Calculated properties

With DFT (r2SCAN), we obtain for Cr3BP (Cmcm) (remark: doubtful: it includes the strain energy of another functional's geometry) an enthalpy of formation of -0.03 eV/atom.
In the lab, unstrained Ni2In3 (P-3m1) shows a volume of 17.65 Å³/atom (diffraction). Calculations on Ni2In3 (P-3m1) (+0.75% uniaxial strain along [11-20]) with DFT (r2SCAN) yield a volume of 17.7 A^3/atom.
With DFT (PBEsol), we obtain for trigonal In3 Pd2 (No. 164) (-3% equibiaxial strain in (10-10)) a volume of 19.1 A^3/atom.
Calculations on monoclinic Mg2 N3 Ta1 (No. 12) with DFT (PBEsol) yield a volume of 10.3 A^3/atom.